Simulation summary

calcite-type CrBO3, at T = 300 K
functional: r2SCAN+U
lattice thermal conductivity κL of an individual 100 nm crystallite along the a axis: 27 W m⁻¹ K⁻¹
phonon thermal conductivity in the b direction inside one 100 nm grain: 27 W m⁻¹ K⁻¹
κL along c in a single 100 nm grain: 26 W m⁻¹ K⁻¹

chalcopyrite CuAlS2, conduction-band electrons
functional: PBEsol on HSE06 bands
conductivity effective mass along a at room temperature: 0.33 m_e
conductivity effective mass m*σ along c (T = 300 K): 0.50 m_e

monoclinic ZrTeO5 (No. 15)
functional: DFT (r2SCAN)
root-mean-square displacement of zirconium atoms along a at 298 K: 0.051 Å
√⟨u_b²⟩ of Zr at 298 K: 0.057 Å
Zr c-axis RMS displacement at 298 K: 0.064 Å
root-mean-square displacement of tellurium atoms along a at 298 K: 0.044 Å
√⟨u_b²⟩ of Te at 298 K: 0.049 Å
Te c-axis RMS displacement at 298 K: 0.048 Å

RbCuO2 (Cmcm), at 300 K
functional: DFT (r2SCAN)
median mean free path of heat-carrying phonons: 7.3 nm
median group velocity of heat-carrying phonons: 3.5 km s⁻¹
median heat-carrier lifetime: 1.7 ps

orthorhombic La4N2S3 (No. 58)
functional: DFT (r2SCAN)
E_hull: 0.0 meV atom⁻¹
crystal binding energy relative to isolated atoms: 6.01 eV per atom
volumetric mass density: 5.25 g/cc

cubic Co2SiO4 (No. 227)
functional: r2SCAN+U
remark: without LO-TO splitting
ω_max(Γ): 836 cm^-1
experiment: highest zone-centre phonon = 838 cm⁻¹ (Raman)

AlPSeS3 (P1), at 300 K
functional: DFT (r2SCAN)
third- to second-order force ratio F3/F2 in percent at classical thermal displacements: 16
percentage contribution of four-phonon processes to the scattering of heat-carrying phonons: 12
coherence contribution to lattice thermal conductivity in percent: 1

orthorhombic ZnGeAsP (No. 24), holes in the valence band
functional: r2SCAN+SOC
remark: The undoped crystal's own electrons and holes change the coefficient by 10 μV/K or more up to 10¹⁸ per cm³ at 900 K, and the second set's often at heavier doping and lower temperature too. Those values hang on the gap, and on giving electrons and holes the same relaxation time. r2SCAN usually makes a gap too narrow. HSE06 gives these bands a gap of 1.60 eV
thermopower at room temperature for a doping level of 1e+18 cm⁻³: 446 μV/K
thermopower at room temperature for a doping level of 1e+19 cm⁻³: 260 μV/K
thermopower at room temperature for a doping level of 1e+20 cm⁻³: 117 μV/K
thermopower at room temperature for a doping level of 1e+21 cm⁻³: 41 μV/K

tetragonal spinel Cu2GeO4, at T = 600 K
functional: DFT (r2SCAN)
third- to second-order force ratio F3/F2 in percent at classical thermal displacements: 25
percentage contribution of four-phonon processes to the scattering of heat-carrying phonons: 15
coherence contribution to lattice thermal conductivity in percent: 7

strontium sulfoapatite (Sr10(PO4)6S)
functional: DFT (r2SCAN)
S11 + S12 at 0 K: 7.64 1/TPa
compliance coefficient S13 (0 K): -2.66 1/TPa
compliance coefficient S33 (0 K): 8.65 1/TPa

monoclinic Cu3PSe3S (No. 8)
functional: DFT (r2SCAN)
root-mean-square displacement of selenium atoms along a at 298 K: 0.099 Å
√⟨u_b²⟩ of Se at 298 K: 0.093 Å
Se c-axis RMS displacement at 298 K: 0.101 Å
root-mean-square displacement of sulfur atoms along a at 298 K: 0.093 Å
√⟨u_b²⟩ of S at 298 K: 0.100 Å
S c-axis RMS displacement at 298 K: 0.091 Å

tetragonal BaIrGe3 (No. 107)
functional: DFT (r2SCAN)
(1/ρ)(dρ/dT) at room temperature: 0.35 % per K
77 K resistivity: 5.1 μΩ-cm
300 K resistivity of a 8 nm line along the most conductive of the three axes: 38 μΩ-cm
current-weighted electron mean free path at room temperature: 8.3 nm
Drude momentum relaxation time at room temperature: 11 fs
κe (Wiedemann–Franz, 300 K): 25 W m⁻¹ K⁻¹

BaLa2CrO5 (Immm)
functional: PBEsol+U
remark: has imaginary modes
high-frequency dielectric constant: 5.38
RI: 2.32
Δn: 0.074
reflectance R (hν < Eg): 0.158
electronic part of the polarisability (αel): 19.8 Å³ per formula unit
maximum polar-mode LO frequency ωLO: 754 cm^-1

orthorhombic HgZn3O4 (No. 31)
functional: hybrid DFT (HSE06)
high-frequency dielectric constant: 4.70
RI: 2.17
Δn: 0.038
reflectance R (hν < Eg): 0.136
electronic part of the polarisability (αel): 13.8 Å³ per formula unit

half-Heusler VRuSb (No. 216), holes in the valence band
functional: r2SCAN+SOC
remark: The undoped crystal's own electrons and holes change the coefficient by 10 μV/K or more up to 10¹⁹ per cm³ at 600 K and up to 10²⁰ at 900 K, and the second set's often at heavier doping and lower temperature too. Those values, of which some even have their sign reversed, hang on the gap, and on giving electrons and holes the same relaxation time. HSE06 gives these bands a gap of 1.05 eV
thermopower at 900 K for a doping level of 1e+18 cm⁻³: -21 μV/K
thermopower at 900 K for a doping level of 1e+19 cm⁻³: 38 μV/K
thermopower at 900 K for a doping level of 1e+20 cm⁻³: 322 μV/K
thermopower at 900 K for a doping level of 1e+21 cm⁻³: 228 μV/K

monoclinic NaNi(SO4)F·2H2O (No. 11)
functional: r2SCAN+U and HSE06
maximum polar-mode LO frequency ωLO: 3634 cm^-1

perovskite PrCrO3, at T = 300 K
functional: r2SCAN+U
median mean free path of heat-carrying phonons: 93 nm
median group velocity of heat-carrying phonons: 3.4 km s⁻¹
median heat-carrier lifetime: 23 ps

Mg2Al2Se4S (P-3m1)
functional: r2SCAN+rVV10
S c-axis RMS displacement at 298 K: 0.098 Å
root mean square atomic displacement (S, ⊥ c, 298 K): 0.098 Å

IrSi3P3 (P21)
functional: r2SCAN+SOC
intrinsic Seebeck coefficient along the direction of highest electrical conductivity at 900 K: -432 μV/K
intrinsic S at T = 900 K along the principal axis with the second-largest σ: -327 μV/K
S (undoped, third-best conducting axis, 900 K): -285 μV/K

tetragonal Sr2CaBiN (No. 123)
functional: r2SCAN+rVV10
cv at 298 K: 0.266 J/(g K)

WSeS (P-3m1)
functional: r2SCAN and r2SCAN+rVV10
static dielectric constant κ: 11

tetragonal Cd4BeTe5 (No. 82)
functional: r2SCAN+rVV10 and r2SCAN
C11: 64.0 GPa
C12: 33.6 GPa
C13: 38.8 GPa
C33: 61.7 GPa
C44: 23.4 GPa
C66: 18.9 GPa

monazite LaCrO4
functional: r2SCAN+U
root-mean-square displacement of oxygen atoms along a at 298 K: 0.098 Å
√⟨u_b²⟩ of O at 298 K: 0.107 Å
O c-axis RMS displacement at 298 K: 0.102 Å

monoclinic Li3Sc(BO3)2 (No. 14), holes in the valence band
functional: HSE06+SOC
thermopower at 900 K for a doping level of 1e+18 cm⁻³: 827 μV/K
thermopower at 900 K for a doping level of 1e+19 cm⁻³: 629 μV/K
thermopower at 900 K for a doping level of 1e+20 cm⁻³: 430 μV/K
thermopower at 900 K for a doping level of 1e+21 cm⁻³: 233 μV/K